Calculated properties

Calculations on monoclinic Sb₄N₃F₃ [C2/m] (at 6 GPa) with DFT-PBEsol yield a volume of 13.9 Å³ per atom.
With DFT-PBE, we obtain for rhombohedral NaLiTaNbO₆ [R3] a mean electron mass of 1.39 electron masses.
Calculations on orthorhombic ScSn₂TaO₆ [Pmm2] with DFT-PBEsol yield a calculated band gap of 1.58 eV.
With AM05, we obtain for SiGe [Pmma] a volume of 21.3 Å³ per atom.
With DFT-PBE, we obtain for orthorhombic PtNiSi₂ [Pmc2₁] (+3% biaxial strain in the (100) plane, other dimensions held) a mean distance to the nearest neighbour of 2.375 Å, a shortest distance from Si to its first shell of neighbours of 2.349 Å and a longest distance from Si to its first shell of neighbours of 2.840 Å.
Calculations on monoclinic PtNi₃Ge₂Si₂ [Pm] with LDA (VWN) yield a density of states within about 0.2 eV of the Fermi level of 0.296 states/eV per atom.
Calculations on Ga3AlN4 [P3m1] (-2.4% biaxial strain in the (10-10) plane) with DFT-PBEsol yield a volume of 10.8 Å³ per atom.
Calculations on tetragonal GeSnS₄ [I4̄] with DFT-PBEsol yield a density of 3.475 g/cm³, a mean distance to the nearest neighbour of 2.256 Å, a lattice constant a of 5.700 Å, a lattice constant c of 9.403 Å and a mean distance from the Sn site to its 4 nearest neighbours of 2.419 Å.
Calculations on orthorhombic WMo₂VTe₈ [Pmm2] with rev-vdW-DF2 (remark: doubtful) yield a density of states within about 0.4 eV of the Fermi level of 0.322 states/eV per atom.
Calculations on monoclinic Pd₃NiGe₂Si₂ [Pm] (+2% biaxial strain in the (001) plane, other dimensions held) with MACE-MPA-0 (machine-learned potential) yield an energy relative to the unstrained cell of 9.636 meV/atom and a mean in-plane stress, positive in tension of 4.906 GPa.
Calculations on TaNbN2 [Imm2] with DFT-PBEsol yield a lowest optical phonon at the zone centre (negative if imaginary) of 195.9 cm⁻¹.
Calculations on Li2VTaO6 [R3] with DFT-PBEsol (remark: doubtful: it includes the strain energy of another functional's geometry) yield an energy of formation of -2.55 eV per atom.
Calculations on trigonal AlCoNi [P3m1] with DFT-PBE yield a density of states within about 0.2 eV of the Fermi level of 1.331 states/eV per atom, a mean Fermi velocity of 2.035 10⁵ m/s, a spin polarisation near the Fermi level of -67.95 % and a largest spin moment on one atom of 1.185 μB.
With DFT-r2SCAN, we obtain for Hf2WSiO8 [I-4m2] a density of 8.244 g/cm³, a mean distance to the nearest neighbour of 1.818 Å, a lattice constant a of 6.637 Å, a lattice constant c of 6.374 Å and a mean distance from the W site to its 4 nearest neighbours of 1.872 Å.
Calculations on AuZn [Fd-3m] (on the lattice of LiZn) with DFT-PBEsol yield a mean distance to the nearest neighbour of 2.614 Å and a mean distance from the Au site to its 8 nearest neighbours of 2.614 Å.
In experiments on unstrained KNbO3 (P4mm), the volume is 12.98 Å³/atom (diffraction). With DFT-PBE, we obtain for rhombohedral KNbO3 [R3m] (-2% uniaxial strain along [0001]) a volume of 13.2 Å³ per atom.
Calculations on beta-Y2Si2O7 [C2/m] (+1% uniaxial strain along [001]) with HSE06@PBE yield a calculated smallest direct gap of 6.674 eV.
With MACE-MPA-0+D3(BJ) (machine-learned potential), we obtain for monoclinic InScAl₂Se₆ [Cm] a bulk modulus of 51 GPa.
Calculations on rhombohedral Ti₅Al₂C₃ [R3̄m] (+3% biaxial strain in the (0001) plane) with DFT (LDA) yield a strain normal to the (0001) plane of -1.439 %.
Calculations on monoclinic PtPdSe₄ [P2₁/c] (-1% uniaxial strain along [001]) with rev-vdW-DF2 yield a volume of 22.2 Å³ per atom.
Calculations on tetragonal HfZrSi₂O₈ [I4̄] with HSE06@PBE yield a calculated smallest direct gap of 6.596 eV.
With PBE+D3(BJ), we obtain for CuC5N3H4S [P21] (-0.5% biaxial strain in the (001) plane) a calculated band gap of 1.29 eV.
Experiment gives NbN (Fm-3m) a band gap of 0 eV (a metal, no gap). Calculations on NbN [P63mc] with TPSS yield a calculated band gap of 0.00 eV.
Calculations on CuPF4 [Cmmm] (at 8 GPa) with optB88-vdW yield a net moment of 0.03 μB per atom.
Calculations on trigonal Fe₃Co₁₀Mn [P3m1] with DFT-PBEsol yield a density of 9.247 g/cm³, a mean distance to the nearest neighbour of 2.425 Å, a lattice constant a of 2.450 Å, a lattice constant c of 28.04 Å and a mean distance from the Mn site to its 12 nearest neighbours of 2.418 Å.
With DFT-r2SCAN, we obtain for tetragonal Li₆BiAs [P4/mmm] (remark: doubtful) a lowest optical phonon at the zone centre (negative if imaginary) of 32.48 cm⁻¹.
With PBE+D3(BJ), we obtain for trigonal ZrSnTe₄ [P3̄m1] a volume of 29.9 Å³ per atom.
With DFT-PBEsol, we obtain for rhombohedral Zn₈Se₇Te [R3m] (+1.5% uniaxial strain along [0001], other dimensions held) (remark: doubtful: the gap is so narrow that the bands may be inverted) a mean electron mass of 0.08 electron masses.
Calculations on monoclinic PdNi₃Si₄ [Pm] with DFT-PBE yield a shortest distance from Ni to its first shell of neighbours of 2.259 Å and a longest distance from Ni to its first shell of neighbours of 2.786 Å.
With PBE+D3, we obtain for tetragonal In₅P₄As [I4̄] a calculated smallest direct gap of 0.355 eV.
Measurements on BaTiO3 (Amm2) find a = 3.99, b = 5.669, c = 5.682 Å (diffraction, on the paper's own axes). Measurements on BaTiO3 (P4mm) find a density of 6.02 g/cm³ (300 K). With DFT-PBEsol, we obtain for orthorhombic BaTiO₃ [Amm2] a lattice constant a of 3.961 Å, a lattice constant b of 5.684 Å, a lattice constant c of 5.707 Å, a density of 6.028 g/cm³ and a mean distance to the nearest neighbour of 2.071 Å.
With HSE03, we obtain for ilmenite-type MgSnO3 [R-3] a calculated smallest direct gap of 4.543 eV.